First-principles data

- MgIn2Se4 (P-42m): HSE06 calculated VBM–CBM gap 2.03 eV
- rhombohedral KInC2O6 (R-3, #148), +1.6% equibiaxial strain in (0001): HISS calculated VBM–CBM gap 6.56 eV
- orthorhombic WV2Si6 (C222, #21): mBEEF calculated VBM–CBM gap 0.00 eV
- Mo4Ru3Al (P4/mmm): HISS calculated VBM–CBM gap 0.00 eV
- Zr2MoAu (P4/mmm): vdW-DF-cx calculated VBM–CBM gap 0.00 eV
- tetragonal LaBiO2Se (I4mm, #107), using the LaBiO2Te cell parameters: LDA calculated VBM–CBM gap 1.07 eV
- trigonal ZnS (P3m1, #156), +1.6% equibiaxial strain in (0001): HISS calculated VBM–CBM gap 3.80 eV; vs experimental value: unstrained ZnS (zinc blende, F-43m): band gap 3.7 eV
- orthorhombic PH2F3 (Cmcm, #63), P = 1.5 GPa: RS-DDH calculated VBM–CBM gap 11.48 eV
- tetragonal B5N4Sb (I-4, #82): RS-DDH calculated VBM–CBM gap 3.58 eV
- RbPbTlBr6 (P312): evGW0@r2SCAN calculated VBM–CBM gap 3.62 eV
- Fe7Al2 (P-3m1), +3.6% biaxial strain in the (0001) plane: HSE06 calculated VBM–CBM gap 0.00 eV
- Ba2TiSnO6 (Fm-3m): LDA calculated VBM–CBM gap 3.18 eV
- orthorhombic Ba2S3 (Cmc21, #36): HSE06 calculated VBM–CBM gap 2.77 eV
- orthorhombic Ba3Sr4O7 (Immm, #71): HSE06 calculated VBM–CBM gap 3.85 eV
- monoclinic PbNb2O6 (C2/m, #12): PBE0+SOC calculated VBM–CBM gap 4.33 eV
- tetragonal SrMgTiPt2 (I-4m2, #119): r2SCAN+SOC calculated VBM–CBM gap 0.00 eV
- triclinic Cu2InAlSSe3 (P1, #1): PBEsol calculated VBM–CBM gap 0.38 eV
- N3Cl (Cmc21), at 4 GPa: r²SCAN calculated VBM–CBM gap 2.35 eV
- orthorhombic GaAl2As3 (C222, #21): HSE06 calculated VBM–CBM gap 2.11 eV
- tetragonal KTl2TaSe4 (I-42m, #121): WC calculated VBM–CBM gap 1.99 eV
- tetragonal CuYCl4 (I-4, #82): DSH calculated VBM–CBM gap 6.88 eV
- α-nitrogen (N), P = 1 GPa: rVV10 calculated VBM–CBM gap 6.83 eV; vs experimental value: N2 (Pa-3): optical gap 8.5 eV (film, 6 K, VUV absorption)
- cubic Fr2LuInI6 (Fm-3m, #225): r2SCAN+D3(BJ)-ATM calculated VBM–CBM gap 2.73 eV
- tetragonal HfTiN2O (I4mm, #107): PBEsol calculated VBM–CBM gap 0.94 eV